Computed values

- tetragonal SnPbSeTe (#123), uniaxial strain ε = -3% along [001]: PBEsol V/N 29 Å³ per atom
- rutile SnO2 (P42/mnm): HSE06 theoretical energy gap 2.3 eV [expt.: band gap = 3.6 eV (300 K, optical)]
- tetragonal zirconium dioxide (ZrO$_{2}$) (#141), at the lattice parameters of TiO$_{2}$: rev-vdW-DF2 (remark: doubtful) direction-averaged hole mass m$_{h}$ (harmonic mean) 0.900 m_e
- tetragonal NaGdO$_{2}$ (#141), +3% biaxial strain in (001), no Poisson relaxation: PBE lowest ω$_{opt}$(Γ) (< 0 if imaginary) 76.33 cm^-1
- NbN (I41md): PET-MAD-S 1.6 (machine-learned potential) VRH shear modulus G 213.3 GPa, VRH Young's modulus 516.6 GPa, elastic stiffness c11 643.9 GPa, elastic stiffness c12 145.4 GPa, elastic stiffness c13 142.0 GPa, elastic stiffness c33 542.2 GPa [expt.: NbN (hexagonal epsilon, P63/mmc): shear modulus = 201 GPa (ceramic, 300 K, ultrasonic measurements); NbN (ε, hexagonal, P63/mmc): Young's modulus = 480 GPa]
- rocksalt vanadium mononitride: SevenNet-l3i5 (machine-learned potential) V/N 9 Å³ per atom [expt.: volume = 8.79 Å³/atom (diffraction)]
- orthorhombic HfTi$_{2}$NbSi$_{8}$ (#38), biaxially strained by +4.5% in the (001) plane: LDA electronic DOS in a window of about ±0.4 eV centered on the Fermi energy 0.379 states/eV per atom
- Hf2ZrTiO8 (Cmmm), +1.2% biaxial strain in the (010) plane: PET-OMat-S (machine-learned potential) elastic strain energy 5.664 meV/atom, avg. in-plane stress (+ = tension) 6.006 GPa
- rhombohedral Cs$_{2}$Ba$_{3}$Sr$_{3}$ (#160), +2% strain along the [0001] axis, no transverse cell relaxation: PET-OMat-S (machine-learned potential) elastic strain energy 1.430 meV/atom, applied uniaxial stress (σ > 0 for tension) 0.336 GPa
- orthorhombic Fe$_{6}$CoPt (#38): PET-OMat-S (machine-learned potential) bulk modulus B 168 GPa
- WMoTe$_{4}$, free-standing 2D crystal, +1.2% equibiaxial in-plane strain: revTPSS m$_{e}$* 0.39 m_e
- trigonal barium magnesium niobate (Ba$_{3}$MgNb$_{2}$O$_{9}$) (#164), uniaxial strain ε = -1.2% along [0001]: r2SCAN (remark: doubtful) direction-averaged hole mass m$_{h}$ (harmonic mean) 1.286 m_e
- trigonal NbSn$_{2}$S$_{6}$ (#164), external pressure of 6 GPa: rev-vdW-DF2 electronic DOS in a window of about ±0.2 eV centered on the Fermi energy 0.243 states/eV per atom
- orthorhombic Mn$_{2}$AlO$_{4}$ (#74), biaxially strained by +1% in the (001) plane: CHGNet 0.3.0 (machine-learned potential) V/N 11 Å³ per atom
- tetragonal LiMg (#123), at the lattice parameters of LiBi: revPBE electronic DOS in a window of about ±0.2 eV centered on the Fermi energy 0.448 states/eV per atom, direction-averaged Drude plasma frequency 6.732 eV, ħω_p,ab 6.858 eV, unscreened plasma frequency along c 6.471 eV, bulk resistivity × MFP, directional mean 10.91 10⁻¹⁶ Ω m², basal-plane ρλ 10.52 10⁻¹⁶ Ω m²
- rhombohedral ZnBi$_{2}$SnO$_{6}$ (#146): r2SCAN (remark: doubtful: it includes the strain energy of another functional's geometry) enthalpy of formation -1.6 eV/atom
- Pb2ZrTiO6 (R3m), -3% uniaxial strain along [0001]: AM05 direction-averaged hole mass m$_{h}$ (harmonic mean) 0.561 m_e
- Li2TiSiO5 (P4/nmm), +1.5% biaxial strain in the (001) plane: rigid-ion Morse (force field) (remark: doubtful: it relaxed to a cell whose proportions differ from the given one's by over 8%) V/N 10 Å³ per atom
- monoclinic La$_{2}$ScYO$_{6}$ (#14): MACE-MPA-0 (machine-learned potential) enthalpy of formation -3.7 eV/atom
- trigonal Mo$_{2}$SSe$_{3}$ (#156), biaxially strained by -1% in the (0001) plane: HSE06@PBE theoretical energy gap 1.3 eV
- trigonal Sn$_{3}$CGe$_{2}$ (#156): PBEsol VRH shear modulus G 33.15 GPa, VRH Young's modulus 84.83 GPa, elastic stiffness c11 106.2 GPa, elastic stiffness c12 43.03 GPa, elastic stiffness c13 35.79 GPa, elastic stiffness c33 137.3 GPa
- tetragonal ZrTiN$_{2}$ (#123), biaxially strained by -1.6% in the (001) plane: PBEsol electronic DOS in a window of about ±0.2 eV centered on the Fermi energy 0.393 states/eV per atom, average band velocity magnitude at E$_{F}$ 7.583 10⁵ m/s, elastic strain energy 12.62 meV/atom, avg. in-plane stress (+ = tension) -12.04 GPa
- andalusite (Al$_{2}$SiO$_{5}$), -2.25% biaxial strain in (001), no Poisson relaxation: PBE mean nearest-neighbour distance 1.700 Å, minimum distance from O to its nearest neighbors 1.623 Å, longest O–neighbour distance in the first coordination sphere 1.836 Å
- rhombohedral Hf$_{5}$C$_{2}$N$_{3}$ (#166), -4.5% biaxial strain in (0001), no Poisson relaxation: SevenNet-l3i5 (machine-learned potential) elastic strain energy 100.9 meV/atom, avg. in-plane stress (+ = tension) -33.18 GPa